Calculations on ordered In0.2Ga0.6Al0.2Sb in Imm2 with DFT (PBE) yield a distance from In to its farthest first-shell neighbor of 2.833 Å.
Calculations on NaVO2 in C2/m (+1% biaxial strain in the (001) plane) with DFT (PBEsol) yield an electronic density of states near the Fermi level (within about 0.4 eV) of 0.573 states/eV per atom, a maximum site-projected spin moment of 1.527 μ_B, an E_strain of 1.490 meV per atom and an average in-plane stress (σ_xx + σ_yy)/2 (tensile > 0) of 2.603 GPa. Experimentally, unstrained NaVO2 (C2/m) has an ordered moment of 0.98 μB (powder, for V).
With rev-vdW-DF2, we obtain for TiMoSeTe3 in P3m1 (-4.5% uniaxial strain along [11-20], other dimensions held) an axial stress under uniaxial loading (tensile positive) of -3.755 GPa.
With DFT (PBEsol), we obtain for Cu5Mn in P2/m (+2.25% uniaxial deformation along [001]) a calculated E_g of 0.00 eV.
With DFT (PBEsol), we obtain for GdRu2Ge2 in I4/mmm (+1% biaxial strain in the (001) plane, other dimensions held) a magnetic moment of 1.41 μ_B/atom. In the lab, unstrained GdRu2Ge2 (I4/mmm) shows a saturation moment per atom of 1.4 μB (in a saturating field, 2 K, vibrating-sample magnetometry).
Calculations on ordered Sn0.5Si0.5O2 in Pc ((001)-plane biaxial strain: -2%) with DFT (PBEsol) (remark: doubtful) yield a hole effective mass m_h* harmonically averaged over directions of 8.117 m0.
With DFT (PBE), we obtain for L12 FeNi3 a magnetic moment of 1.19 μ_B/atom. In experiments on it, the saturation moment per atom is 1.2 μB (Cu3Au type, ordered, approximate).
Calculations on tetragonal perovskite lead titanium oxide with DFT-LDA yield a volume of 12.0 Å³ per atom. As measured, it has a volume of 12.67 Å³/atom (158 K, diffraction).
Calculations on NiSi2 (nickel disilicide) in I4/mmm with AM05 yield a B_0 of 155 GPa.
With r2SCAN meta-GGA, we obtain for ordered Mg0.5Zn0.5 in P6_3/mmc an electronic density of states near the Fermi level (within about 0.4 eV) of 0.290 states/eV per atom.
With PBE+D3(BJ), we obtain for NaSn2 in Fd-3m a relative total energy (I4/mmm phase taken as zero) of 158.2 meV per atom.
Calculations on wurtzite InN in P63mc (-0.75% biaxial strain in the (0001) plane) with PET-OMat-S+D3(BJ) (machine-learned potential) yield an E_strain of 1.327 meV per atom and an average in-plane stress (σ_xx + σ_yy)/2 (tensile > 0) of -1.818 GPa.
With DFT (PBEsol), we obtain for HfO6SnZn2 in R3 ((11-20)-plane biaxial strain: +2.4%) a cell parameter along the c axis of 14.53 Å, a D_calc of 7.444 g cm⁻³, a nearest-neighbor distance averaged over all atoms of 2.003 Å, a distance from oxygen to the closest atom in its first coordination shell of 1.970 Å, a distance from O to its farthest first-shell neighbor of 2.407 Å and a (11-20) out-of-plane strain of -2.067 %.
With PET-OMAD-S (machine-learned potential), we obtain for PtRu in P4/mmm (+1.6% biaxial (001) strain at constant perpendicular cell length) an E_strain of 14.52 meV per atom and an average in-plane stress (σ_xx + σ_yy)/2 (tensile > 0) of 9.725 GPa.
With PET-MAD-S 1.6 (machine-learned potential), we obtain for AlGaIn4Sb6 in P3m1 a volume of 33.0 Å³ per atom.
Calculations on AsF4Li in C2/m with PBE+D3(BJ) yield a volume of 13.1 Å³ per atom.
With HSE06@PBE, we obtain for Rb6ClBr5 in C2/m (-1% biaxial strain in the (100) plane) a calculated E_g (direct) of 5.353 eV.
Calculations on IrAuCd4Al2 in R3m with DFT (PBEsol) yield an electronic density of states near the Fermi level (within about 0.2 eV) of 0.361 states/eV per atom.
With MACE-MPA-0 (machine-learned potential), we obtain for C2Si2SnTa in Imm2 (remark: without LO-TO splitting) an ω_max(Γ) of 665 cm^-1.
With SevenNet-0+D3(BJ) (machine-learned potential), we obtain for 2H-SnS2 in P-3m1 (+1.2% biaxial strain in the (0001) plane) an E_strain of 2.597 meV per atom and an average in-plane stress (σ_xx + σ_yy)/2 (tensile > 0) of 1.509 GPa.
With DFT (PBE), we obtain for L12 Pt3V (remark: without LO-TO splitting) an ω_max(Γ) of 181 cm^-1.
Calculations on BaF4Fe in Cmc2_1 (FM state) with WC yield a calculated E_g of 0.00 eV.
Calculations on Co3NiSi8 in Pmmm (+3% biaxial (001) strain at constant perpendicular cell length) with DFT-LDA yield a calculated E_g of 0.00 eV.
Calculations on RbCl in Pm-3m (+0.5% biaxial strain in the (110) plane) with DFT (PBE) yield a ⟨ε_∞⟩ of 2.689. Experimentally, unstrained RbCl (rock-salt, Fm-3m) has an electronic permittivity of 2.19 (square of optical refractive index).